Within VASP (PBEsol), 400 °C-annealed InAs with a GaAs content of 47% and magnesium doping of 10^16.1 cm⁻³ (growth conditions: 500 °C, anion share 0.2, 10^−1 bar hydrogen) (remark: an upper limit) is found to have a log10 of the compensating charge density in e/cm³ of 12.
The (001) surface plane of orthorhombic Na1 Pd2 Sr2 [Immm, orthorhombic] was studied in DFT (r2SCAN), where its electron work function equals 2.47 eV.
The (001) surface plane of monoclinic Mo7 N12 W1 [C2, monoclinic] was studied in DFT (r2SCAN), where its surface energy σ equals 2.33 J/m^2.
Within our DFT code (PBE), Ag(100)|MgO|NiO at −1.4% strain is found to have a work function of 4.31 eV, an ordering energy E_ord of 115 meV, a film stress × thickness of -1.29 N/m and a work of separation W_sep of 0.376 J/m^2.
trigonal Ba2 Pt1 Sr1 [P3m1, trigonal] was studied in r2SCAN+rVV10, where its magnetic moment per atom equals 0.00 μB per atom.
Within our DFT code (LDA), ⅓ Cl + ⅓ F + ⅓ H on diamond (111) at −2.5% strain is found to have an E_graft of 0.825 eV per site, an ionization potential of 6.10 eV and an electron affinity (EA) of 1.96 eV.
hexagonal CuSe (copper(II) selenide) [P-6m2, hexagonal] was studied in DFT (r2SCAN), where its magnetic moment per atom equals 0.00 μB per atom.
cubic cesium hexabromostannate (gap: HSE06, wavelength: 589, thickness: 500) was studied in r2SCAN+rVV10 with independent particles and HSE06's gap, at 589 nm, where its index of refraction at λ = 589 nm (if hν is below the direct bandgap) equals 1.96 and its double refraction at 589 nm (if that is longer than the direct-gap wavelength) equals 0.000.
Within DFT (PBE), the (001) surface plane of orthorhombic Cd1 Mg1 [Pmma, orthorhombic] is found to have an electron work function of 3.87 eV.
Within DFT (PBEsol), monoclinic Ca1 Ge2 Sc1 [P2_1/m, monoclinic] is found to have a formation energy from the elements of -0.76 eV per atom.
Within our DFT code (PBE), Pd Σ11(113) with Zr is found to have a grain boundary energy (GBE) of 0.265 J/m^2, a grain-boundary segregation energy E_seg of -0.100 eV per solute, a segregation energy of the least strongly bound solute atom of -0.100 eV and an expansion normal to the grain boundary of 0.622 Å.
Au on Pd(100), at 320 K and 0.05 ML/s was studied in DFT (PBE), where its energy barrier for descending a step equals 0.502 eV.
Within r2SCAN+rVV10, cubic KTO is found to have a volume per atom of 12.6 Å3/atom. When KTaO3 (Pm-3m) is measured, the volume is 12.69 Å³/atom (298 K, diffraction).
Within DFT (PBE), CrB-type ThIr is found to have a density of 14.91 g/cm3, a cohesion energy of 7.81 eV per atom and a DOS at EF of 0.64 per eV per atom.
The (110) surface plane of orthorhombic In4 La1 Ni1 [Cmcm, orthorhombic] (NM calculation) was studied in DFT (r2SCAN), where its surface energy σ equals 0.93 J/m^2.
Within DFT (r2SCAN), the (103) surface plane of tetragonal Cs1 P2 Pt2 [I4/mmm, tetragonal] is found to have a surface energy σ of 0.20 J/m^2.
orthorhombic Ru1 Sb1 [Pnma, orthorhombic] was studied in DFT (r2SCAN), where its volume per atom equals 18.5 Å3/atom. Measurements on it find a volume of 18.15 Å³/atom (diffraction).
polycrystalline Al containing 0.3% Ca (grain size 46 nm, Σ5(310) boundaries) was studied in PBE saddle and defect formation energies, where its activation energy Q of the metal in the covered grain boundary equals 0.984 eV.
tetragonal Gd1 Sb1 Zr1 [I4/mmm, tetragonal] was studied in r2SCAN+rVV10 (remark: the magnetic order is undecided), where its magnetic moment per atom equals 2.61 μB per atom.
H|Si2|Cl at −0.5% strain with 16.5×10¹² holes per cm² was studied in our DFT code (LDA, charged gate), where its electric-field-induced band gap shift equals -27 meV, its VG equals -1.54 V and its capacitive equivalent thickness equals 1.70 nm.
Within DFT (PBEsol), orthorhombic Ga2 Lu1 [Imma, orthorhombic] is found to have a density of 9.38 g/cm3 and a DOS at EF of 0.46 per eV per atom.
Within DFT (PBE), the (0001) surface plane of hexagonal Ba1 Cu1 [P6_3/mmc, hexagonal] is found to have a surface energy σ of 0.21 J/m^2.
Within VASP (PBEsol, Makov-Payne), threefold vacancy beside Mg in HfO2 at Δμ(O) = −2 eV (remark: Fermi level 2 eV below the conduction edge) is found to have a ΔE_form of 2.07 eV.
The (11-21) surface of Y3PdAg2In3 [P-62m] was studied in PET-MAD, on structures that it relaxed and DFT didn't (remark: on the YAg side of (11−21), nearest to In and Y), where its E_ads(dissociated N2, adjacent fragments, MLIP//MLIP) equals -1.76 eV.
tetragonal Ge1 O8 Si2 Ti1 [P-4m2, tetragonal] was studied in r2SCAN+rVV10, where its formation energy from the elements equals -2.58 eV per atom.
LuHSe [P4/nmm] was studied in r2SCAN+rVV10, where its formation energy from the elements equals -1.47 eV per atom.
orthorhombic Bi1 N2 O8 Tl1 [Pba2, orthorhombic] was studied in hybrid DFT (HSE06), where its calculated energy gap equals 2.45 eV.
GaP (dopant: Be, doping density: 10^15.6/cm³, growth: 750 °C at anion share 0) was studied in VASP (PBEsol with hybrid band edges), where its log₁₀ of the valence-band hole concentration in cm⁻³ equals 15.60, its acceptor ionization energy equals 0.0392 eV and its supersaturation (μ − μ_sat) equals -1.17 eV.
Li2PbF6 [P-31m] was studied in r2SCAN+rVV10, where its electron effective mass for density of states calculations equals 0.95 m₀, its smallest principal value of the conduction-band effective mass tensor equals 0.96 m₀, its electron effective mass in the heaviest direction equals 1.03 m₀, its energy separation to the next conduction band at the CBM equals 5.00 eV, its density of states effective mass of holes mdh equals 21.79 m₀ and its mh* along the lightest direction equals 3.44 m₀.
The (11-22) surface plane of hexagonal Ho5 Ir3 [P6_3/mcm, hexagonal] was studied in DFT (r2SCAN), where its electron work function equals 3.18 eV.
matlockite-type barium chloride fluoride [P4/nmm, tetragonal] was studied in DFT (r2SCAN), where its formation energy from the elements equals -3.64 eV per atom.
Within DFT (PBE), CsCl-type LaMg is found to have a magnetic moment per atom of 0.00 μB per atom.